## AlP2N3 [P-3m1]
r2SCAN+D3(BJ) results
volume: 12.0 Å³ per atom

## Sc$_{4}$Ru$_{3}$Pd [No. 141]
DFT-PBEsol results
volume: 16.1 Å³ per atom

## CO$_{2}$-III [No. 64], under 4 GPa pressure
r2SCAN+D3(BJ) results
volume: 11.4 Å³ per atom
experiment: CO2 (Pa-3) at ambient pressure: volume = 14.82 Å³/atom (150 K, diffraction)

## WMoRuCu [No. 25], under 5 GPa pressure
PET-MAD-S 1.6 (machine-learned potential) results
volume: 13.9 Å³ per atom

## Ti4CuAl5 [P4/mmm]
EAM (force field) results
volume: 16.9 Å³ per atom

## BeCu$_{2}$SiSe$_{4}$ [No. 38]
DFT-PBEsol results
remark: doubtful: it relaxed to a cell whose proportions differ from the given one's by over 8%
volume: 19.5 Å³ per atom

## TiMn$_{2}$Fe$_{5}$ [No. 139]
DFT-PBEsol results
remark: doubtful
volume: 10.9 Å³ per atom

## Pb$_{2}$WTiO$_{6}$ [No. 12]
PET-OMat-S (machine-learned potential) results
volume: 13.2 Å³ per atom

## CoIrPt$_{4}$Al$_{8}$ [No. 12], -2.4% biaxial strain parallel to (010)
DFT-HSE06 results
volume: 14.3 Å³ per atom

## AgBiSb$_{2}$Te$_{4}$ [No. 69]
MACE-MPA-0 (machine-learned potential) results
volume: 31.2 Å³ per atom

## LaZn3Al [I4mm], -0.8% uniaxial strain along [110]
WC results
volume: 19.0 Å³ per atom

## MgBeSi2P4 [I-4]
DFT-r2SCAN results
volume: 18.7 Å³ per atom

## Ti$_{3}$Ni$_{13}$ [No. 187]
MACE-MPA-0 (machine-learned potential) results
volume: 11.6 Å³ per atom

## TiS$_{3}$ [No. 11]
HSE06+D3 results
volume: 18.5 Å³ per atom
experiment: volume = 18.12 Å³/atom (293 K, diffraction)

## Sn$_{3}$SeTe$_{2}$ [No. 139], under 3 GPa pressure
PET-OMat-S (machine-learned potential) results
volume: 29.3 Å³ per atom

## cubic Mn$_{3}$Ga [No. 225], +3% biaxial strain parallel to (111)
MACE-MPA-0 (machine-learned potential) results
volume: 13.1 Å³ per atom